Computed values

DFT (LDA) predicts that LaY3Ni4 in Cm has a mean density of states in a window of roughly ±0.4 eV centred on EF of 0.783 states/eV per atom. DFT-PBEsol predicts that PbFe2Ba3O9 in P-3m1, No. 164 (remark: not the ground state) has a mean density of states in a window of roughly ±0.4 eV centred on EF of 0.285 states/eV per atom, a degree of spin polarisation around EF of -25.93 % and a maximum site-projected spin moment of 2.827 Bohr magnetons. HSE06+D3(BJ) predicts that Re3S3Se2Te in Cm, No. 8 has a mean density of states in a window of roughly ±0.4 eV centred on EF of 0.201 states/eV per atom. r2SCAN+rVV10 gives Al6Zn3ZrHf2 in C2/m, No. 12 a mean density of states in a window of roughly ±0.4 eV centred on EF of 0.248 states/eV per atom and a mixing energy relative to HfZnAl2 and ZrZnAl2 in the P4/mmm structure of 0.123 meV per atom. rev-vdW-DF2 gives PtAl in Pmma, No. 51 a mean density of states in a window of roughly ±0.4 eV centred on EF of 0.322 states/eV per atom. HSEsol predicts that Pt3Co3Ru3V2Ta in P-1, No. 2 has a mean density of states in a window of roughly ±0.4 eV centred on EF of 0.352 states/eV per atom and a mixing energy relative to VRuCoPt and TaRuCoPt in the Pmmm structure of 14.45 meV per atom. MS-PBEl gives Mn2LaGe2 in Fmmm, No. 69 a mean density of states in a window of roughly ±0.4 eV centred on EF of 0.589 states/eV per atom, a degree of spin polarisation around EF of -48.06 % and a maximum site-projected spin moment of 3.839 Bohr magnetons. Experiment gives Mn2LaGe2 (I4/mmm) an ordered moment of 3 μB (for Mn, 2 K, neutron diffraction). r2SCAN+rVV10 gives Y3AlN in Pm-3m a mean density of states in a window of roughly ±0.4 eV centred on EF of 0.376 states/eV per atom. DFT-r2SCAN predicts that BaLaPd6Au4 in Immm has a mean density of states in a window of roughly ±0.4 eV centred on EF of 0.416 states/eV per atom, a Hill shear modulus of 46.37 GPa, a polycrystalline Young's modulus (Hill) of 123.1 GPa, a VRH Poisson's ratio of 0.327, a longitudinal sound speed in the polycrystalline material of 3.913 km/s and a polycrystalline shear wave velocity of 1.982 km/s. HSE12s+SOC gives Cu4Ge2SeSTe4 in Cm, No. 8 a mean density of states in a window of roughly ±0.4 eV centred on EF of 0.150 states/eV per atom and a mixing energy relative to Cu2GeSeTe2 and Cu2GeSTe2 in the Imm2 structure of 1.256 meV per atom. DFT-PBEsol predicts that PbSn3Mo2 in Fmm2, No. 42 has a mean density of states in a window of roughly ±0.4 eV centred on EF of 0.520 states/eV per atom, a Hill shear modulus of 78.61 GPa, a polycrystalline Young's modulus (Hill) of 194.8 GPa, a maximum phonon frequency at Γ (simulation cell) of 213.0 cm⁻¹, a mixing energy relative to MoSn2 and MoPb2 in the I4/mcm structure of 9.613 meV per atom and a VRH Poisson's ratio of 0.239. DFT-r2SCAN gives Zr3PdPt2Zn3In3 in Imm2 a mean density of states in a window of roughly ±0.4 eV centred on EF of 0.346 states/eV per atom, a maximum phonon frequency at Γ (simulation cell) of 203.9 cm⁻¹ and a mixing energy relative to ZrPtZnIn and ZrPdZnIn in the F-43m structure of -1.550 meV per atom. optPBE-vdW predicts that ZrTi in P-3m1 (2 + 2 superlattice) has a mean density of states in a window of roughly ±0.4 eV centred on EF of 1.363 states/eV per atom. DFT-PBEsol gives WIr2Rh in Cmcm a mean density of states in a window of roughly ±0.4 eV centred on EF of 0.618 states/eV per atom, a Hill shear modulus of 194.6 GPa, a polycrystalline Young's modulus (Hill) of 495.7 GPa, a maximum phonon frequency at Γ (simulation cell) of 227.9 cm⁻¹, a mixing energy relative to WIr3 and WRh3 in the P63/mmc structure of -6.759 meV per atom and a VRH Poisson's ratio of 0.274. DFT-r2SCAN predicts that AuK2Br4 in P4/mmm, No. 123 (remark: doubtful: a missing or small moment may come from starting with too little spin, or none) has a mean density of states in a window of roughly ±0.4 eV centred on EF of 0.306 states/eV per atom. r2SCAN+D3(BJ)-ATM+SOC predicts that OI2 in I4_1/amd, No. 141 has a mean density of states in a window of roughly ±0.4 eV centred on EF of 0.528 states/eV per atom. HSEsol gives PdBi2 in C2/m, No. 12 a mean density of states in a window of roughly ±0.4 eV centred on EF of 0.357 states/eV per atom. optB86b-vdW predicts that VTiC in I4_1md, No. 109 has a mean density of states in a window of roughly ±0.4 eV centred on EF of 0.728 states/eV per atom. DFT-PBEsol predicts that In3VNb2Hf6 in Cmmm, No. 65 has a mean density of states in a window of roughly ±0.4 eV centred on EF of 0.969 states/eV per atom, a degree of spin polarisation around EF of -10.55 %, a Hill shear modulus of 48.02 GPa, a polycrystalline Young's modulus (Hill) of 126.6 GPa, a VRH Poisson's ratio of 0.319 and a longitudinal sound speed in the polycrystalline material of 3.967 km/s. MS-PBEl predicts that AlCuAgTe3 in P1, No. 1 has a mean density of states in a window of roughly ±0.4 eV centred on EF of 0.472 states/eV per atom. DFT-PBEsol predicts that NbHf2C3 in C2/m, No. 12 has a mean density of states in a window of roughly ±0.4 eV centred on EF of 0.255 states/eV per atom. r2SCAN+rVV10 predicts that W3HfSe7Te in P3m1, No. 156 has a mean density of states in a window of roughly ±0.4 eV centred on EF of 0.133 states/eV per atom. DFT-HSE06 predicts that Ti2MnTl in P4/mmm (remark: doubtful: it relaxed to a cell whose proportions differ from the given one's by over 8%) has a mean density of states in a window of roughly ±0.4 eV centred on EF of 0.368 states/eV per atom. DFT-PBEsol predicts that Fe2Rh6Al3Ga in I4mm has a mean density of states in a window of roughly ±0.4 eV centred on EF of 0.533 states/eV per atom, a degree of spin polarisation around EF of -52.23 %, a Hill shear modulus of 96.42 GPa, a polycrystalline Young's modulus (Hill) of 251.9 GPa, a maximum phonon frequency at Γ (simulation cell) of 367.0 cm⁻¹ and a maximum site-projected spin moment of 3.191 Bohr magnetons.